| Crystal | Symmetry | Case | Method | Remark | Result | experiment |
|---|---|---|---|---|---|---|
| ZnHgO2 | R-3m, no. 166 | - | r²SCAN | - | lowest optical phonon at the zone centre (negative if imaginary) 94.47 cm⁻¹ | - |
| KZrF5 | Immm, no. 71 | -1% biaxial strain parallel to (001) | SG4 | - | volume 20.3 Å³/atom | unstrained KZrF5 (P-1): volume = 13.64 Å³/atom (293 K, diffraction) |
| ZrTaAlC | P-6m2, no. 187 | - | r²SCAN | - | resistivity from phonons at 300 K (in the basal plane) 34.62 μΩ cm; resistivity from phonons at 300 K (along c) 55.14 μΩ cm; electron-phonon coupling constant λ 0.517; electrons' mean free path at 300 K 5.436 nm | - |
| KNaZr2O6 | Cm, no. 8 | - | HSE | doubtful | hole mass (harmonic mean over directions) 6.122 m_e | - |
| marshite (copper(I) iodide) | - | under 0.5 GPa | PET-OMAD-S (machine-learned potential) | without LO-TO splitting | top optical phonon 148 cm-1 | CuI (F-43m) at ambient pressure: highest zone-centre phonon = 126 cm⁻¹ (300 K, inelastic neutron scattering) |
| Pb2SnSe2Te | P-3m1 | +4.5% biaxial strain in the (10-10) plane | TM | - | energy relative to the unstrained cell 24.57 meV/atom; mean in-plane stress, positive in tension 2.865 GPa | - |
| In2Ga3As4Bi | I-4m2, no. 119 | - | SCAN+rVV10 | - | energy of formation -0.22 eV/atom | - |
| Ta2Al3 | Fdd2, no. 43 | - | PET-OMAD-S (machine-learned potential) | - | energy of formation -0.23 eV/atom | Ta2Al3 (phase not stated): formation enthalpy = -94.6 kJ/mol (298 K, Knudsen effusion mass spectrometry) |
| RbKMgGeO4 | I-4, no. 82 | - | BLYP | - | hole mass (harmonic mean over directions) 2.799 m_e | - |
| NbMoGe2Si2 | Amm2, no. 38 | - | GGA-PBEsol | - | energy of formation -0.42 eV/atom | - |
| wurtzite cadmium selenide | P6_3mc, no. 186 | ε_[11-20] = -1.5%, uniaxial | SOGGA | - | energy relative to the unstrained cell 0.913 meV/atom; uniaxial stress, positive in tension -0.623 GPa | - |
| Hf3PtS3Se5 | P3m1, no. 156 | +2% biaxial strain parallel to (0001) | rVV10 | - | energy relative to the unstrained cell 8.474 meV/atom; mean in-plane stress, positive in tension 2.782 GPa | - |
| TaV3Pd4 | I4mm, no. 107 | - | PET-OMat-S (machine-learned potential) | - | shear modulus (Hill average) 33.41 GPa; Young's modulus (Hill average) 94.40 GPa; highest zone-centre vibration of the computed cell 248.7 cm⁻¹; energy of mixing from TaPd and VPd in the P4/nmm structure 16.42 meV/atom; Poisson's ratio (Hill average) 0.413; longitudinal speed of sound in a polycrystal 4.631 km/s | - |
| MgCd2Zn3Te6 | P3m1, no. 156 | - | GGA-PBEsol | - | volume 30.8 Å³/atom | - |
| ZrPtPdZn | F-43m, no. 216 | - | HSE03 | without LO-TO splitting | top optical phonon 187 cm-1 | - |
| Cd2Zn3Se5 | R3m | - | rSCAN | - | calculated smallest direct gap 1.194 eV | - |
| CdZn2STeSe | C2, no. 5 | - | GGA-PBEsol | doubtful | mean electronic relative permittivity 7.838; long-wavelength refractive index (mean over directions) 2.800 | - |
| InGa2P2As | I-4m2, no. 119 | +1.2% biaxial strain parallel to (001) | SCAN0 | - | calculated smallest direct gap 2.192 eV | - |
| Rb3Br2Cl | Cmcm, no. 63 | - | r²SCAN | - | energy of formation -2.10 eV/atom | - |
| titanium ditelluride | P6_3mc, no. 186 | - | rVV10 | - | energy of formation -0.64 eV/atom | TiTe2 (P-3m1): formation enthalpy = -50.9 kcal/mol |
| MgCdSeTe | R3m, no. 160 | - | PET-OMAD-S (machine-learned potential) | - | lowest optical phonon at the zone centre (negative if imaginary) 35.12 cm⁻¹; mean lattice thermal conductivity at 300 K 5.387 W/(m K); lattice thermal conductivity across the c axis at 300 K 5.799 W/(m K); lattice thermal conductivity along the c axis at 300 K 4.561 W/(m K); mean lattice thermal conductivity at 300 K with a single isotope of each element 5.502 W/(m K) | - |
| NbSn2 | I4/mcm, no. 140 | - | rSCAN | - | volume 22.5 Å³/atom | NbSn2 (Fddd): volume = 22.19 Å³/atom (diffraction) |
| HfCoP | P-6m2, no. 187 | - | r²SCAN | - | bulk modulus 202 GPa | - |
| ScAlN2 | R3m, no. 160 | -3% biaxial strain parallel to (11-20) | HSE | - | calculated band gap 4.05 eV | - |